Computed values

| crystal | symmetry | case | expt. | method | remark | result |
|---|---|---|---|---|---|---|
| ordered Zr1.5Ti0.5Pd | Amm2 | - | - | DFT-PBEsol | - | formation energy -0.46 eV/atom |
| RuTaZr | I4mm | - | - | DFT-PBEsol | - | volume 17.3 Å³/atom |
| InSbV6 | Pm-3 | - | - | optB86b-vdW | - | density of states within about 0.2 eV of the Fermi level 1.577 states/eV per atom |
| AlV6Zn | Pm-3 | - | - | DFT (r2SCAN) | - | volume 13.5 Å³/atom |
| Ga2PN | P3m1 | - | - | hybrid DFT (HSE06) | - | computed band gap 0.00 eV |
| AsIn4N2P | I-4 | biaxially strained by +1.5% in the (001) plane | - | PET-OMAD-S (machine-learned potential) | - | energy relative to the unstrained cell 2.560 meV/atom; mean in-plane stress, positive in tension 1.375 GPa |
| delafossite AgInO2 | R-3m | -1.6% biaxial strain in the (11-20) plane | unstrained AgInO2 (R-3m): volume 14.63 Å³/atom (diffraction) | DFT (r2SCAN) | - | volume 14.6 Å³/atom |
| Ga3N4Y | Pmm2 | - | - | AM05 | - | mean electronic relative permittivity 6.675; long-wavelength refractive index (mean over directions) 2.584 |
| Cl4Hf | I-42m | - | - | LMBJ | - | computed band gap 6.18 eV |
| As4Ga2SnZn | I-42m | - | - | EV93 | - | computed smallest direct gap 0.651 eV |
| AsO6SnV | P312 | - | - | r2SCAN+rVV10 | not the ground state | density of states within about 0.2 eV of the Fermi level 0.202 states/eV per atom; spin polarisation near the Fermi level 94.91 %; largest spin moment on one atom 1.536 μB |
| RbCdBiI6 | P312 | at 1.5 GPa | - | DD-PBE0 | - | computed band gap 3.96 eV |